Computed values

crystal  space group  system  method  result  experiment
tetragonal CrN  I4/mmm  -  PET-OMat-S (machine-learned potential)  bulk modulus 197 GPa  CrN (Pnma): bulk modulus = 262 GPa (powder, 295 K, synchrotron XRD in a diamond-anvil cell)
MoReSe4  -  sheet, -0.5% biaxial strain in its plane  LDA  work function 4.5 eV  -
TaNb4VN6  P-6  -  LAK  calculated band gap 0.0 eV  -
Bi2As4Se6Te3  -  sheet  PBE  energy of formation -0.1 eV per atom  -